First-principles data

Q: What does rVV10 give for CuRh (#221)?
A: The elastic stiffness c12 is 170.6 GPa, the elastic stiffness c44 is 121.2 GPa, the maximum spin magnetic moment on a single atom is 0.879 μB and the Poisson's ratio (Voigt–Reuss–Hill average) is 0.381.

Q: What does PET-OMat-S (machine-learned potential) give for InPdMg5 (#123)?
A: The frequency of the lowest Γ-point optical mode (negative values denote imaginary frequencies) is 87.98 1/cm.

Task: estimate the MACE-MPA-0 (machine-learned potential) result for Ga3NiSc2 (#156) (remark: without LO-TO splitting).
Answer: highest-frequency Γ mode without LO–TO splitting 248 1/cm

Task: estimate the vdW-DF-cx result for Hg3BeS2Se2 (#42) (-2% biaxial strain in the (001) plane).
Answer: E(ε) − E(0) 3.498 meV atom⁻¹ and average in-plane normal stress (+ tensile, − compressive) -1.156 GPa

Q: What does vdW-DF2 give for Zn3Sn3Te5Se (#8)?
A: The formation enthalpy is -0.35 eV atom⁻¹.

Q: What does HSE06 give for Ag2MgSe4 (#88)?
A: The cell volume per atom is 22.5 Å³/atom.

Q: What does MACE-MPA-0 (machine-learned potential) give for Ir2CuZn (P4mm) (+1.5% uniaxial strain along [100])?
A: The cell volume per atom is 13.7 Å³/atom.

Q: What does PBEsol give for MgRhCu2 (I4/mmm)?
A: The formation enthalpy is -0.10 eV atom⁻¹.

Q: What does PBEsol give for AlAuS2 (#13) (+2.25% uniaxial strain along [001]) (remark: without LO-TO splitting)?
A: The highest-frequency Γ mode without LO–TO splitting is 437 1/cm.

Q: What does HSE06 give for scheelite-type BaWO4 (I41/a) (+1% biaxial strain in the (001) plane)?
A: The theoretical smallest valence-to-conduction band gap at the same k-point is 6.352 eV.

Q: What does PBEsol give for Bi2O2S (#164)?
A: The frequency of the lowest Γ-point optical mode (negative values denote imaginary frequencies) is 70.22 1/cm.

Q: What does rVV10 give for VS2 (#194) (on the lattice of NbS2) (remark: without LO-TO splitting)?
A: The highest-frequency Γ mode without LO–TO splitting is 354 1/cm.
Measurements on unstrained VS2 (P-3m1) find a highest zone-centre phonon of 390 cm⁻¹ (powder, 5 K, far-infrared absorption in a CsI pellet).

Task: estimate the PBEsol result for AlCu2Ir (#139) (remark: without LO-TO splitting).
Answer: highest-frequency Γ mode without LO–TO splitting 296 1/cm

Q: What does r²SCAN give for BaSiO3 (#166) (-1.5% uniaxial strain along [1-100]) (remark: without LO-TO splitting)?
A: The highest-frequency Γ mode without LO–TO splitting is 806 1/cm.

Task: estimate the LDA result for Cs2YbCl4 (I4/mmm) (at 4.5 GPa).
Answer: cell volume per atom 28.2 Å³/atom

Task: estimate the N12 result for Ba2CN2Cl2 (#12) (on the lattice of Sr2CN2Cl2).
Answer: theoretical electronic band gap 4.42 eV

Task: estimate the r²SCAN result for Ba2SeH2 (I4/mmm) (remark: without LO-TO splitting).
Answer: highest-frequency Γ mode without LO–TO splitting 856 1/cm

Task: estimate the r²SCAN result for δ-Al3Ni2 (P-3m1) (+0.75% shear strain between [0001] and [11-20]).
Answer: mean nearest-neighbour (NN) spacing 2.418 Å, smallest first-neighbour distance of nickel 2.416 Å and maximum first-shell Ni–neighbour separation r_max 2.720 Å

Task: estimate the HSE06 result for GaAg2CaGe (#107) (remark: without LO-TO splitting).
Answer: highest-frequency Γ mode without LO–TO splitting 231 1/cm

Q: What does SevenNet-l3i5 (machine-learned potential) give for SnPbZnMgSe4 (#10)?
A: The K_0 is 56 GPa.

Q: What does rVV10 give for Nb2HfSe5Te (#8)?
A: The K_0 is 39 GPa.

Q: What does r²SCAN give for InBY4Sb6 (#8)?
A: The electronic DOS in a window of about ±0.4 eV centered on the Fermi energy is 0.185 states/eV per atom.

Q: What does r²SCAN give for CuPtCaSi2 (#119)?
A: The calculated density is 7.043 g/cm³, the mean nearest-neighbour (NN) spacing is 2.553 Å, the unit-cell edge length a is 4.113 Å, the lattice parameter c is 9.891 Å and the mean distance d_avg of the 4 nearest atoms from the Cu site is 2.421 Å.

Q: What does SevenNet-l3i5 (machine-learned potential) give for GaV4Ge (#123) (-1% biaxial strain in the (001) plane) (remark: without LO-TO splitting)?
A: The highest-frequency Γ mode without LO–TO splitting is 292 1/cm.

Q: What does PET-MAD-S 1.6 (machine-learned potential) give for Na2CN2 (#12)?
A: The cell volume per atom is 12.8 Å³/atom.

Task: estimate the PBEsol result for ordered Mg0.6Zn0.4Se (#119).
Answer: hole effective mass (harmonic mean over directions) 0.451 m0, G_H 19.04 GPa, Young's modulus E in the Hill approximation 51.08 GPa, elastic stiffness c11 86.57 GPa and elastic stiffness c12 27.83 GPa

Task: estimate the r²SCAN result for CaAlF6 (Fm-3m) (-0.75% uniaxial strain along [111]).
Answer: theoretical electronic band gap 0.00 eV

Q: What does TASK give for In2AlAs3 (Imm2)?
A: The theoretical electronic band gap is 1.50 eV.

Task: estimate the PBEsol result for TiNbMo (Imma).
Answer: formation enthalpy 0.09 eV atom⁻¹

Task: estimate the r²SCAN result for GeSi2 (C2/m).
Answer: polycrystalline shear wave velocity 4.388 km s⁻¹ and Debye temperature derived from elastic moduli 523.9 K

Q: What does optB86b-vdW give for Nb2V2GeSi (P4mm)?
A: The electronic DOS in a window of about ±0.2 eV centered on the Fermi energy is 0.535 states/eV per atom.

Task: estimate the r²SCAN+SOC result for AuNb (#123).
Answer: theoretical electronic band gap 0.00 eV